DFT results

## carborundum (SiC) (R-3m), (11-20) facet, d_slab = 6.2 Å
DFT-LDA results
work function Φ: 5.19 eV
experiment: SiC (phase not stated): work function = 3.5 eV (effective Richardson value, thermionic emission)

## Fe2MoB4 (Immm), (001) facet, d_slab = 18.7 Å
DFT (PBEsol) results
magnetic moment: 0.28 μ_B/atom

## SnGeO4, (001) film, about 8 Å thick ({101} on the underlying tetragonal axes), with Te for the outermost O
DFT (PBE) results
remark: doubtful: the gap is so narrow that the bands may be crossed or inverted
theoretical smallest valence-to-conduction band gap at the same k-point: 0.042 eV

## rhodium monogermanide (RhGe) (Pnma), (001) facet, d_slab = 9.7 Å
rev-vdW-DF2 results
remark: doubtful: it includes the strain energy of another functional's geometry
specific surface energy: 1.79 J/m²

## clinopyroxene magnesium metagermanate (C2/c)
DFT (PBEsol) results
atomic volume: 11.0 Å³/atom
experiment: volume = 10.88 Å³/atom (293 K, diffraction)

## B2 cobalt monoaluminide (Pm-3m), (110) facet, d_slab = 10.0 Å
LDA (VWN) results
theoretical bandgap: 0.00 eV
experiment: bulk CoAl (Pm-3m): band gap = 0 eV (metallic, no gap)

## zirconium titanate (ZrTiO4) (C2/m), (001) facet, d_slab = 14.4 Å
rigid-ion Morse (force field) results
specific surface energy: 2.49 J/m²

## SnGe7Si2 (Cm), B substituting for Ge (site 4 of 7), 1 in 21
PET-MAD-S 1.6 (machine-learned potential) results
substitution energy: 0.79 eV

## Mo3TiCN (Imm2), (010) facet, d_slab = 6.4 Å
DFT (PBE) results
work function Φ: 3.78 eV

## Si2CGe (Cm), (010) surface, 5.1 Å film
PBEsol+D3(BJ) results
average DOS within approximately ±0.2 eV of the Fermi level: 0.387 states/eV per atom

## scheelite-type lead tungsten oxide, (001) facet, d_slab = 5.8 Å
DFT-LDA results
EA: 3.75 eV

## alpha-zirconium (P63/mmc), (11-20) facet, d_slab = 6.4 Å
BLYP results
remark: doubtful: the cells may differ in a second way, such as a distortion that only some of them made, so their differences needn't come from the stated change
work function Φ: 2.96 eV
experiment: Zr (α, P63/mmc): work function = 4.05 eV

## TaW (Cmmm), (010) surface, 11.6 Å film
MACE-MPA-0 (machine-learned potential) results
specific surface energy: 2.79 J/m²

## WMoTe4 (C2/m), sheet, 1 layer
PBE0@PBE results
theoretical bandgap: 2.26 eV

## Cr2MoGe6 (C222), (001) facet, d_slab = 13.4 Å
SevenNet-0 (machine-learned potential) results
specific surface energy: 0.91 J/m²

## Al4As3P (P-43m)
DFT-LDA results
directionally averaged hole effective mass (harmonic mean): 0.243 mₑ